Simulation summary

HSE06+D3 gives C6H2F4O2 (space group P21/c) a calculated band gap of 4.32 eV.
r²SCAN gives Ti2CoAu (space group P4/mmm) a calculated band gap of 0.00 eV.
r²SCAN predicts that V5CoPb2 (space group P-4m2) has a calculated band gap of 0.00 eV.
AM05 predicts that SrPdAl (space group P-62m) has a calculated band gap of 0.00 eV.
mTASK predicts that Mg2SnO4 (space group C2/m) has a calculated band gap of 4.59 eV.
rSCAN predicts that Mg2Cu2PAs (space group P-6m2) has a calculated band gap of 0.00 eV.
HSE12 gives CsMg2Pb2As3 (space group Pmmm) a calculated band gap of 0.00 eV.
LDA gives B4P3As (space group I-42m) (-3% uniaxial strain along [001]) a calculated band gap of 0.72 eV.
HSE06 gives K2CaCl4 (space group I4/mmm) (on the lattice of K2CaBr4) a calculated band gap of 5.61 eV.
LDA predicts that Ta2Ag9Ni (space group P4/mmm) (on the lattice of Ta2Pt9Ni) has a calculated band gap of 0.00 eV.
GGA-PBEsol gives Cd2Zn5S7 (space group R3m) a calculated band gap of 1.44 eV.
r²SCAN gives ordered InAs0.2Sb0.8 (space group R-3m) a calculated band gap of 0.00 eV.
r2SCAN+D3(BJ) gives NbSnS4 (space group P2/m) a calculated band gap of 0.00 eV.
HSE06 gives a 2D sheet of ordered Hf0.8Zr0.2Se2 (+3% biaxial strain in its plane) a calculated band gap of 1.73 eV.
HSE06+D3(BJ) gives LaInCl6 (space group C2/c) a calculated band gap of 4.89 eV.
AM05 gives TiOF2 (space group C2/c) a calculated band gap of 2.23 eV. Experimentally, TiOF2 (cubic, Pm-3m) has a band gap of 2.97 eV (powder, UV-Vis diffuse reflectance).
HSE06 predicts that RuPdSi4 (space group R-3m) has a calculated band gap of 0.00 eV.
r²SCAN gives Ta4Nb7 (space group P-1) (-1.5% biaxial strain in the (001) plane) a calculated band gap of 0.00 eV.
HSE06 predicts that ilmenite MgTiO3 (-4.5% uniaxial strain along [0001], other dimensions held) has a calculated band gap of 5.31 eV. In experiments on unstrained MgTiO3 (geikielite, R-3), the band gap is 3.7 eV.
r²SCAN gives CO2-III a calculated band gap of 7.22 eV.
r²SCAN predicts that In4N2PSb (space group Amm2) has a calculated band gap of 0.00 eV.
RS-DDH gives CsK2MnS4 (space group I-42m) a calculated band gap of 2.66 eV.
HSE06 gives InGaSTe (space group Ima2) (at 1.5 GPa) a calculated band gap of 0.70 eV.
GGA-PBEsol gives CaMnRuSi2 (space group I-4m2) (spins up-up-down) a calculated band gap of 0.00 eV.